ordered Mg0.5Zn0.5Au3 [P4/mmm] by DFT (r2SCAN) => volume 17.0 Å³/atom
ordered Ga0.6Al0.4As0.2Sb0.8 [Cm], -3% biaxial strain parallel to (001) by DFT-PBEsol => volume 26.6 Å³/atom
TiCrC [P3m1] by DFT-PBE => volume 11.3 Å³/atom
K2SeBr6 [Fm-3m] by DFT-PBE => volume 34.1 Å³/atom; vs observed: volume = 30.91 Å³/atom (diffraction)
In6As5Sb [Pm] by DFT-PBE => volume 30.7 Å³/atom
NbWS4 [P-6m2] by PBE+D3(BJ) => volume 18.0 Å³/atom
MgZn5S6 [P3m1] by MACE-MPA-0+D3(BJ) (machine-learned potential) => volume 20.0 Å³/atom
Mg3SeTe2 [I-4m2] by DFT-PBEsol (remark: doubtful) => volume 30.8 Å³/atom
YInN2 [R-3m] by DFT-PBE => volume 13.8 Å³/atom
NbSnS2 [P63/mmc] by DFT (r2SCAN) => volume 21.0 Å³/atom; vs observed: volume = 20.78 Å³/atom (diffraction)
WMo2N3 [P-3m1], +1% uniaxial deformation along [0001] by PET-OMat-S (machine-learned potential) => volume 10.1 Å³/atom
LiCuB2C2 [Imm2], +1.6% uniaxial deformation along [001] by PET-OMAD-S (machine-learned potential) => volume 8.1 Å³/atom
Ba3Zr2TiO9 [P-3m1] by SevenNet-l3i5 (machine-learned potential) => volume 14.6 Å³/atom
MoSSe [P-6m2], -2.4% biaxial strain in the (0001) plane by PBE+D3(BJ) => volume 17.7 Å³/atom
CdHfBr6 [R3] by PET-OMAD-S+D3(BJ) (machine-learned potential) => volume 28.4 Å³/atom
CdPSe3 [R-3], +1% biaxial strain parallel to (0001) by r2SCAN+D3(BJ) => volume 25.0 Å³/atom
Cd3GaN [Pm-3m] by PET-OMat-S (machine-learned potential) => volume 20.2 Å³/atom
ordered Pd2Ge0.75Si0.25 [Pmm2], 8 GPa by MACE-MPA-0 (machine-learned potential) => volume 14.5 Å³/atom
Ga3P2As [P3m1] by CHGNet 0.3.0 (machine-learned potential) => volume 21.6 Å³/atom
HfWCN [P3m1], +0.5% uniaxial deformation along [0001] by DFT-PBEsol => volume 11.1 Å³/atom
ZrNiSi2 [Pmn21], +1.6% biaxial strain parallel to (001) by DFT (LDA) => volume 13.9 Å³/atom
ordered In0.5Ga0.5S [P-6m2] by SevenNet-l3i5+D3(BJ) (machine-learned potential) => volume 24.1 Å³/atom
rock salt GeTe [Fm-3m], 4 GPa by DFT (r2SCAN) => volume 24.7 Å³/atom; vs observed: GeTe (Fm-3m) at ambient pressure: volume = 26.81 Å³/atom (diffraction)
RuCoIrSi6 [P3m1] by PET-OMat-S (machine-learned potential) => volume 14.6 Å³/atom